{"compound": "O2Rh", "space_group": "P4_2/mnm", "system": "under 1.5 GPa", "method": "PBE", "density of states within about 0.2 eV of the Fermi level [states/eV per atom]": 0.646}
{"compound": "PdTe2", "space_group": "P-3m1", "experimental value": "band gap 0 eV (a metal, no gap)", "method": "WC+SOC", "calculated band gap [eV]": 0.00}
{"compound": "clausthalite (PbSe)", "experimental value": "zone-centre TO phonon 44 cm⁻¹ (NaCl type, 77 K)", "method": "PET-OMAD-S (machine-learned potential)", "remark": "without LO-TO splitting", "top optical phonon [cm⁻¹]": 50}
{"compound": "AlCu2Mo", "space_group": "F-43m", "method": "PBEsol", "volume [Å³ per atom]": 13.2}